First-principles data

Crystal, Space group, Case, experimental value, Functional, Remark, Result
Na2 O3 Sn1, C2/m, -, -, r²SCAN+rVV10, -, lowest zone-centre optical mode frequency 126 cm^-1; frequency of the highest optical mode at the Γ point (LO–TO splitting included) 611 cm^-1
As1 Cd2 Na2 Sn1, P4mm, -, -, r2SCAN meta-GGA, -, cell volume per atom 25 Å^3/atom
D022 NbAl3, I4/mmm, -, -, DFT (PBEsol), -, electron-phonon resistivity at 300 K 22 uOhm cm
Ba2 Ca1 Ga1, Cmmm, -, -, r2SCAN meta-GGA, -, ρ_calc 3.47 g/cm3; cohesive energy per atom 2.43 eV/atom; total DOS at the Fermi energy 0.863 per eV per atom
Au1 Pr1 Sb2, P4/nmm, -, -, r²SCAN+rVV10, -, ρ_calc 9.46 g/cm3; signed distance to the hull of all other phases (positive above) 35 meV atom⁻¹; total DOS at the Fermi energy 0.26 per eV per atom
witherite (BaCO3), Pnma, -, -, r2SCAN meta-GGA, -, optical permittivity ε_opt 2.69; lowest zone-centre optical mode frequency 73 cm^-1; frequency of the highest optical mode at the Γ point (LO–TO splitting included) 1531 cm^-1
Ag1 Cl4 Pr1, P3, temperature: 300, -, "PET-OMat, anharmonic (SCPH), static frequency at 300 K, on a structure that the potential relaxed and DFT didn't", -, "lowest static optical phonon frequency at Γ (SCPH, ML potential, 300 K) -17 cm^-1"
NaCu2P, P4/nmm, -, -, r2SCAN meta-GGA, -, cell volume per atom 18 Å^3/atom
SrNi2As2, I4/mmm, "wavelength: 633, thickness: 10", -, DFT (PBEsol), -, "a* (+ red, − green) 2; b* 19; CIELAB chroma 19; solar-weighted absorptance of a planar surface 46 %; luminous transmittance in daylight (10 nm film) 41 %; photon-energy span of the hyperbolic band 0.00 eV"
Nb2O5, Fmm2, no spin, Nb2O5 (C2/c): volume = 11.91 Å³/atom (diffraction), r2SCAN meta-GGA, -, cell volume per atom 14 Å^3/atom
ordered K0.5Li0.5BeF3, P1, -, -, r²SCAN+rVV10, without LO-TO splitting, ω_max(Γ) 944 cm^-1
B4 Np1 Tc1, Cmmm, -, -, r2SCAN meta-GGA, -, maximum local moment m_max 2.82 μB; μ0M 0.00 T; magnitude of the spin polarisation of the Fermi-level density of states 0.0 %; energy by which FM order is favored over the best competing order -23 meV per magnetic atom
ordered Ca2Mg0.5Hg2.5, P4/mmm, -, -, r2SCAN meta-GGA, -, ρ_calc 7.81 g/cm3; signed distance to the hull of all other phases (positive above) 15 meV atom⁻¹; cohesive energy per atom 1.77 eV/atom; total DOS at the Fermi energy 0.51 per eV per atom
Ba2ScHO3, P4/nmm, -, -, r2SCAN meta-GGA, -, electronic contribution to the dielectric constant from r2SCAN 4.04
F5 Na1 Ti1, Immm, -, -, "PBEsol, of the electrons alone, at long wavelengths", -, n 1.484; linear birefringence 0.015
C6 K2 Pt1 Sb2, P-3m1, -, -, r2SCAN meta-GGA, -, cell volume per atom 19 Å^3/atom